Calculated properties

With MS-B86bl, we obtain for Li5AgCu4 [Cmmm, no. 65] a V/N of 13.9 Å³/atom.
With DFT-PBEsol, we obtain for Ni2Ge [P63/mmc, no. 194] (under biaxial strain of -2% in the (0001) plane) a V/N of 11.1 Å³/atom.
Calculations on Hf3TiPd2 [P4mm] (-0.8% biaxial strain in the (001) plane) with DFT (LDA) yield a V/N of 17.4 Å³/atom.
Calculations on CaSe [P63/mmc] with DFT (LDA) yield a V/N of 24.8 Å³/atom.
With DFT-PBEsol, we obtain for CaYCuZn [F-43m, no. 216] a V/N of 21.3 Å³/atom.
Calculations on Ba2SSe [R-3m] with PBEsol+D3(BJ) yield a V/N of 32.5 Å³/atom.
With PET-OMAD-S (machine-learned potential), we obtain for Ca3SiO [Imma] a V/N of 20.2 Å³/atom. When Ca3SiO (Pnma) is measured, the volume is 20.98 Å³/atom (diffraction).
Calculations on LiSr4B3N6 [Im-3m, no. 229] with DFT-PBEsol yield a V/N of 14.4 Å³/atom. In experiments on LiSr4B3N6 (Im-3m), the volume is 14.80 Å³/atom (diffraction).
Calculations on Cs3KAu2P2 [Pm] with PBEsol+D3 yield a V/N of 31.4 Å³/atom.
With r2SCAN+D3(BJ), we obtain for N2O [Pnma, no. 62] (at p = 2 GPa) a V/N of 12.8 Å³/atom.
With optPBE-vdW, we obtain for elpasolite K2LiScF6 a V/N of 13.9 Å³/atom.
With vdW-DF-C09, we obtain for Mg2NF [I41/amd] (at 20 GPa) a V/N of 9.5 Å³/atom. In experiments on Mg2NF (I41/amd) at ambient pressure, the volume is 11.00 Å³/atom (diffraction).